Calculated properties

Compound, Space group, System, Method, Remark, Highest-frequency Γ mode without LO–TO splitting [1/cm], measured
wurtzite InAs, P63mc, -, LDA, without LO-TO splitting, 218, "InAs (P63mc): highest zone-centre phonon 217.2 cm⁻¹ (nanostructure, 78 K, Raman scattering)"
BaSrGe2S6, P-6m2, -, SevenNet-l3i5 (machine-learned potential), without LO-TO splitting, 323, -
Y8O8STe3, P4/mmm, -, MACE-MPA-0 (machine-learned potential), without LO-TO splitting, 532, -
MoWS4, -, "ultrathin sheet, both in-plane lattice constants changed by +3%", GFN1-xTB (tight binding), without LO-TO splitting, 413, -